First-principles data

Within DFT-PBEsol, ordered ZnS₀.₅Te₀.₅ in P3m1, no. 156 (biaxially strained by -3% in the (0001) plane) is found to have a G_VRH of 26.81 GPa, a polycrystalline Young's modulus (Hill) of 71.57 GPa, a C11 of 112.3 GPa, a C12 of 56.61 GPa, a C13 of 43.67 GPa and a C33 of 138.1 GPa.
ordered Na₀.₂₅Li₀.₇₅I in Pm-3m, no. 221 was studied in PET-OMAD-S (machine-learned potential), where its G_VRH equals 12.77 GPa, its polycrystalline Young's modulus (Hill) equals 31.68 GPa, its maximum zone-centre phonon frequency ω_max of the modelled cell equals 180.0 1/cm, its formation energy referenced to the Fm-3m phases of NaI and LiI equals 20.64 meV/atom, its polycrystalline Poisson's ratio ν (Hill average) equals 0.240 and its longitudinal sound speed in the polycrystalline material equals 3.005 km/s.
Within PET-OMAD-S (machine-learned potential), In2SbP in P-4m2 is found to have a G_VRH of 23.15 GPa, a polycrystalline Young's modulus (Hill) of 60.33 GPa, a maximum zone-centre phonon frequency ω_max of the modelled cell of 285.7 1/cm, a formation energy referenced to the F-43m phases of InP and InSb of 42.96 meV/atom, a polycrystalline Poisson's ratio ν (Hill average) of 0.303 and a longitudinal sound speed in the polycrystalline material of 3.916 km/s.
Mg2Si in Fm-3m was studied in PET-OMAD-S (machine-learned potential), where its G_VRH equals 40.95 GPa, its polycrystalline Young's modulus (Hill) equals 97.17 GPa, its C11 equals 107.3 GPa, its C12 equals 23.81 GPa, its C44 equals 40.42 GPa and its maximum zone-centre phonon frequency ω_max of the modelled cell equals 318.1 1/cm. As measured, it has a shear modulus of 47.6 GPa (Voigt average from measured stiffnesses), a Young's modulus of 110 GPa (resonant ultrasound), a C11 of 121 GPa (300 K), a C12 of 22 GPa (300 K) and a C44 of 46 GPa.
Within PET-OMAD-S (machine-learned potential), gamma-silver(I) iodide is found to have a G_VRH of 4.70 GPa, a polycrystalline Young's modulus (Hill) of 13.45 GPa, a C11 of 35.37 GPa, a C12 of 30.66 GPa, a C44 of 7.44 GPa and a polycrystalline Poisson's ratio ν (Hill average) of 0.430. As measured, AgI (β, P63mc) has a shear modulus of 4.4 GPa, a Young's modulus of 12 GPa and a Poisson's ratio of 0.4.
Within PET-OMAD-S (machine-learned potential), ordered In₀.₂₅Ga₀.₇₅As in P-4m2, no. 115 is found to have a G_VRH of 31.79 GPa, a polycrystalline Young's modulus (Hill) of 81.14 GPa, a C11 of 109.1 GPa, a C12 of 25.24 GPa, a C13 of 46.52 GPa and a C33 of 89.21 GPa.
ordered BeSe₀.₅S₀.₅ in P-4m2, no. 115 was studied in DFT-PBEsol, where its G_VRH equals 59.38 GPa, its polycrystalline Young's modulus (Hill) equals 145.2 GPa, its maximum zone-centre phonon frequency ω_max of the modelled cell equals 643.0 1/cm, its formation energy referenced to the F-43m phases of BeSe and BeS equals 14.93 meV/atom, its polycrystalline Poisson's ratio ν (Hill average) equals 0.223 and its longitudinal sound speed in the polycrystalline material equals 6.944 km/s.
Within DFT-PBEsol, NbP in I41md is found to have a G_VRH of 114.0 GPa, a polycrystalline Young's modulus (Hill) of 288.0 GPa, a C11 of 347.4 GPa, a C12 of 168.1 GPa, a C13 of 136.1 GPa and a C33 of 274.3 GPa. As measured, it has a C11 of 350 GPa (tetragonal non-centrosymmetric, single crystal, 77 K, ultrasound pulse-echo) and a C33 of 280 GPa (tetragonal, 1.8 K, ultrasound pulse-echo with density).
YNi₂ in Fd-3m, no. 227 was studied in PET-OMAD-S (machine-learned potential), where its G_VRH equals 52.51 GPa, its polycrystalline Young's modulus (Hill) equals 137.8 GPa, its C11 equals 177.1 GPa, its C12 equals 94.29 GPa, its C44 equals 61.58 GPa and its polycrystalline Poisson's ratio ν (Hill average) equals 0.312.
cubic gallium(III) arsenide (biaxially strained by +4.5% in the (001) plane) was studied in DFT-PBEsol, where its G_VRH equals 39.22 GPa, its polycrystalline Young's modulus (Hill) equals 95.06 GPa, its strain energy equals 28.46 meV/atom, its average of the two in-plane principal stresses (tension taken as positive) equals 4.338 GPa, its polycrystalline Poisson's ratio ν (Hill average) equals 0.212 and its longitudinal sound speed in the polycrystalline material equals 4.605 km/s. When unstrained GaAs (F-43m) is measured, the shear modulus is 46.6 GPa, the Young's modulus is 117 GPa, the Poisson's ratio is 0.23 and the longitudinal speed of sound is 5.15 km/s (acoustic velocity for backward Brillouin scattering).
Within PET-OMAD-S (machine-learned potential), dolomite (CaMgC₂O₆) is found to have a G_VRH of 44.40 GPa, a polycrystalline Young's modulus (Hill) of 114.9 GPa, a maximum zone-centre phonon frequency ω_max of the modelled cell of 1426 1/cm, a formation energy referenced to the R-3c phases of CaCO₃ and MgCO₃ of -3.540 meV/atom, a polycrystalline Poisson's ratio ν (Hill average) of 0.294 and a longitudinal sound speed in the polycrystalline material of 7.263 km/s. In the lab, it shows a shear modulus of 45 GPa (dolomite, isotropic polycrystal average), a Young's modulus of 116.6 GPa (dolomite), a Poisson's ratio of 0.292 (trigonal, 298 K, Hill average from measured single-crystal stiffnesses, ultrasonic pulse) and a longitudinal speed of sound of 7.05 km/s (dolomite, isotropic polycrystal average).
rhodium aluminide in R-3m, no. 166 was studied in DFT-PBEsol, where its G_VRH equals 112.0 GPa, its polycrystalline Young's modulus (Hill) equals 286.0 GPa, its C11 equals 368.0 GPa, its C12 equals 140.4 GPa, its C13 equals 132.4 GPa and its C33 equals 373.1 GPa.